First-principles data

formula; space group; functional; result; experiment
Nb₃MoSe₈; Pm; isotropic Eliashberg theory in PBEsol; superconducting temperature by isotropic Eliashberg theory 12.2 K; -
Li9NS3; Pm-3m; HSE06+D3; volume 11.6 Å³ per atom; -
Tm₄HgS₂; Cmcm; phonons alone in r2SCAN, at 300 K; mean free path of electrons at 300 K in r2SCAN 3.6 nm; -
Zr₃SiO₈; P-43m; r2SCAN meta-GGA; "lattice thermal conductivity along a at 300 K by the Boltzmann equation in r2SCAN 7.43 W/(m K); lattice thermal conductivity along b at 300 K by the Boltzmann equation in r2SCAN 7.43 W/(m K); lattice thermal conductivity along c at 300 K by the Boltzmann equation in r2SCAN 7.43 W/(m K); free path beyond which half of the heat is carried at 300 K by the Boltzmann equation in r2SCAN 29.4 nm; mean lattice thermal conductivity with one isotope of each element at 300 K by the Boltzmann equation in r2SCAN 7.50 W/(m K); share of the heat-carrying phonons' scattering that is by four-phonon collisions at 300 K by the Boltzmann equation in r2SCAN 6.1 %"; -
ZnTiN₂; Pna2₁; HSE06 hybrid DFT; calculated band gap 3.54 eV; -
PrNi; Cmcm; a learned potential, at 300 K with vibrations, on a structure that the potential relaxed and DFT didn't; volume at 300 K with vibrations by a learned potential 21.56 Å³ per atom; volume 22.06 Å³/atom (diffraction)
Ba₃SiO₅(101) surface; I4/mcm; r2SCAN meta-GGA; surface energy 0.81 J/m²; -
Na3Pt7B2; R-3m; r2SCAN meta-GGA; "density 12.61 g/cm³; energy above competing phases 30 meV/atom; cohesive energy 5.07 eV/atom; states at Fermi level 0.42 per eV per atom"; -